According to r²SCAN, V2SiO5 (P-1) (remark: the magnetic order is undecided) has a largest atomic moment of 1.48 μB, a magnetisation of 0.00 T and a lead of parallel spins over the best other order of -34 meV per magnetic atom. According to r2SCAN+rVV10, Cu2CdGeTe2Se2 (C2) has a volume of 25 Å³ per atom. According to BEEF-vdW, the Nd-Pd-Sn compound NdPdSn (P-62m) has an energy of formation of -0.9 eV per atom. According to r²SCAN, the (110) surface of YN (F-43m) has an ionization potential of 3.0 eV. In experiments on SrMoO4 (I41/a), the volume is 14.55 Å³/atom (diffraction). According to HSE06, scheelite-type SrMoO4 (I4_1/a) has a volume of 15 Å³ per atom. At the r²SCAN level, the Sc-Mn-Pt compound ScMnPt2 (Pmmm) shows a net moment of 0.0 μB per atom. According to r²SCAN, Fe5Ni7 (C2/m) has a mean energy of a set of vacancies of 1.65 eV. According to HSE06, strontium calcium oxide (SrCa3O4) (R-3m) has a volume of 15 Å³ per atom.